## trigonal Se, external pressure of 6 GPa
r2SCAN+D3(BJ) results
theoretical direct gap Eg,dir: 0.404 eV
measured: Se (P3221) at ambient pressure: smallest direct gap = 1.95 eV (at an unstated temperature)

## Sn₂Ni₂CuAu₃ in Amm2, uniaxially strained by -2.4% along [100]
PBEsol results
cell volume per atom: 16 A^3/atom

## Si2N2O in Cmc21, +3% uniaxial strain along [010], other dimensions held
HSE06@PBE results
theoretical direct gap Eg,dir: 6.229 eV

## In in Im3̄m
PBE results
cell volume per atom: 28 A^3/atom
measured: In (I4/mmm): volume = 25.49 Å³/atom (diffraction)